Computed values

When lead(II) fluoride (PbF<sub>2</sub>) (Fm-3m) is calculated with vdW-DF3-opt2, the bulk modulus is 73 GPa. As measured, it has a bulk modulus of 63 GPa (cubic, 296 K, adiabatic).
We ran BLYP on titanium trisulfide (TiS<sub>3</sub>) (P2<sub>1</sub>/m) (remark: it relaxed far from the starting structure; the highest of several in any direction) and found that its LO phonon at Γ is 530 cm⁻¹.
When hydrogen trititanate (Ti<sub>3</sub>O<sub>5</sub>(OH)<sub>2</sub>) (C2/m) is calculated with GGA-PBEsol, the energy of formation is -2.55 eV/atom.
When Magnéli phase tetravanadium heptoxide is calculated with RPBE, the longitudinal speed of sound is 8.03 km/s, the transverse speed of sound is 4.24 km/s and the Debye temperature is 643 K. In experiments on it, the Debye temperature is 729 K.
We ran r²SCAN+U, harmonic on ZnMn2O4 (I41/amd) (remark: without LO-TO splitting) and found that its top optical phonon is 670 cm-1. Measurements on it find a highest zone-centre phonon of 679 cm⁻¹ (tetragonal spinel, ceramic, 300 K, micro-Raman scattering).
When 211 MAX phase AlTa<sub>2</sub>C is calculated with vdW-DF-cx, the elastic constant C33 is 339 GPa, the elastic constant C44 is 159 GPa and the elastic constant C66 is 116 GPa.
When K<sub>2</sub>CeP<sub>2</sub>O<sub>8</sub> (I4<sub>1</sub>/amd) is calculated with r²SCANh, the energy of formation is -2.81 eV/atom.
We ran r²SCAN on orthorhombic BeSiN2 (Pna21) and found that its isotropic shear modulus is 188 GPa, its isotropic Young's modulus is 446 GPa, its isotropic Poisson's ratio is 0.185, its elastic constant C11 is 527 GPa, its elastic constant C12 is 125 GPa and its elastic constant C13 is 79.3 GPa.
We ran PET-OMATPES (a learned potential that was trained on r²SCAN), at its own relaxed structure and not DFT's on magnesium aluminate spinel and found that its energy of formation is -3.27 eV/atom. Experiment gives it a formation enthalpy of -3.4107 eV/atom (spinel, 298 K).
We ran G0W0@PBE on Li2O (Fm-3m) (on the r2SCAN structure) and found that its computed band gap is 7.82 eV. In experiments on it, the band gap is 8.0 eV.
When CsSmGeSe4 (P212121) is calculated with HSEsol, the volume is 30.9 Å³/atom. In experiments on it, the volume is 31.04 Å³/atom (298 K, diffraction).
We ran r²SCANh on monticellite (CaMgSiO4) (Pnma) and found that its energy of formation is -3.24 eV/atom. Experiment gives it a formation enthalpy of -2262.7 kJ/mol (monticellite, 298.15 K).